First-principles data

* Co3Si in P63/mmc, uniaxial strain ∥ [0001]: +2.4%, transverse dimensions constant: PBEsol calculated energy band gap 0.00 eV; vs observed: unstrained Co3Si (phase not stated): band gap = 0 eV (metallic, no gap)
* SrAl3Si in I4mm: PBEsol (remark: without LO-TO splitting) maximum zone-center phonon frequency (no LO-TO splitting) 374 cm^-1
* SrHfV2O8 in C2/m, uniaxial strain ε = +0.75% along [001]: HSE06 calculated energy band gap 4.61 eV
* Mg2YAg3 in P4/mmm, on the lattice of Mg2YPd3: optB88-vdW density of states within about 0.2 eV of the Fermi energy 0.565 states/eV per atom
* Na2Li2CaP2 in R-3m: r²SCAN+D3(BJ)-ATM low-frequency dielectric constant 13.4
* SnSiGe2 in R3m, +1.5% biaxial strain in the (0001) plane: r2SCAN atomic volume 25.5 Å³/atom
* HfTaMn2 in P4/mmm: r2SCAN magnetic moment 0.14 μ_B/atom
* InAl2NP2 in Cm: r2SCAN lowest ω_opt(Γ) (< 0 if imaginary) 101.9 cm^-1
* ZrPtGe in P-62m: MACE-MPA-0 (machine-learned potential) C44 91.90 GPa, Hill-averaged Poisson ratio 0.324, isotropic aggregate V_P 4.619 km/s, polycrystalline shear wave velocity 2.357 km/s, Θ_D (elastic) 302.8 K
* ScCuS2 in R-3m: r2SCAN atomic volume 21.7 Å³/atom; vs observed: ScCuS2 (P3m1): volume = 18.40 Å³/atom (diffraction)
* HfTiZr2S2Se6 in P1: rVV10 maximum zone-centre vibrational frequency of the computational cell 299.1 cm^-1, HfZrSSe3–TiZrSSe3 mixing energy (Cm endmembers as reference) 3.465 meV per atom
* Be2Si2PAs3 in C2: HSE06 calculated smallest direct gap 1.657 eV, hole conductivity effective mass (directional harmonic mean) 0.249 mₑ